Formula, Symmetry, Functional, V/N [Å³ per atom], experiment
WZ GaAs, -, DFT-PBE, 24.0, GaAs (F-43m): volume = 22.59 Å³/atom (diffraction)
SrCaTa2O6, I-42m, DFT-PBE, 13.1, -